Computed values

When In3AlP4 (space group #111) (ε_biaxial = -2.4%, strain plane (001)) is calculated with r2SCAN+rVV10, the computed largest gap near E_F is 1.775 eV and the computed HOMO-LUMO gap is 1.775 eV. In the lab, In3AlP4 (alloy, P63mc) shows a band gap of 2.05 eV (nanostructure, 300 K, cathodoluminescence).
We ran DFT (PBE) on the (010) surface of PtNiGeSi (space group Pmc21) (5.9 Å film) and found that its work function Φ is 4.50 eV.
When an AgCoAl(1 0 0) slab (space group #107) (5.8 Å thick film) is calculated with DFT (PBE), the work function Φ is 4.16 eV.
When a MgZnSSe(11-20) slab (space group #156) (6.0 Å thick film) is calculated with PBE0@PBE, the electron affinity (EA) is 2.70 eV.
We ran DFT (PBE) on Nb3SbO10 (space group #8) (remark: doubtful) and found that its hole eff. mass (directional harmonic avg.) is 1.573 m_0.
We ran PET-OMat-S (machine-learned potential) on the C_{i}^× defect in ThAl3 (space group #194) (in the thorium-rich limit, using a cell of 24 atoms) and found that its energy of formation is 0.94 eV.
When the Va_{N}^× defect in Nb3CN2 (space group #187) (24-atom supercell, elemental reference states) is calculated with MACE-MPA-0 (machine-learned potential), the energy of formation is 2.90 eV.
We ran DFT (PBEsol) on Co3Ag3Cu3InPd2 (space group #156) and found that its computed bandgap energy is 0.00 eV.
When a neutral Sb-on-In antisite in InGaSb2 (space group P3m1) (36-atom cell) is calculated with DFT (PBEsol) (remark: doubtful), the net spin magnetisation per cell is 0.239 μ_B and the largest atomic spin magnetic moment is 0.029 μ_B.
We ran DFT (PBEsol) on the (100) surface of Tl2FeGeTe4 (space group I-42m) (4.1 Å film) and found that its E_surf is 0.23 J/m^2.
We ran DFT (PBE) on Pd2GeSi (space group #4) and found that its density of states within about 0.2 eV of the Fermi energy is 0.306 states/eV per atom.
We ran DFT (r2SCAN) on the S_{N} defect (next to 1 Al and 5 Sc) in Sc3AlN4 (space group #65) (1 out of 16) and found that its a-axis length is 6.299 angstrom, its b-axis lattice constant is 8.914 angstrom, its lattice constant c is 3.158 angstrom, its average distance from the impurity site to the 6 nearest atoms is 2.390 angstrom and its volume change per atom is 3.414 %.
When BaCuRuAs2 (space group #119) is calculated with MACE-MPA-0 (machine-learned potential), the softest optical mode frequency at q = 0 (negative if unstable) is 66.74 cm^-1.
When TiSiO4 (space group F-43m) is calculated with DFT (r2SCAN) (remark: doubtful: the cell's symmetry or starting geometry may have kept it from a lower structure), the density is 1.893 g/cc and the a-axis length is 7.890 angstrom.
We ran DFT (r2SCAN) on GeSnSi2O8 (space group #10) and found that its m_e* is 0.33 m_0.
When the C_{Si}^× defect in wurtzite SiC (48-site supercell) is calculated with DFT (PBE), the computed largest gap near E_F is 2.322 eV and the computed HOMO-LUMO gap is 2.322 eV. When undoped SiC (2H, P63mc) is measured, the band gap is 3.2 eV.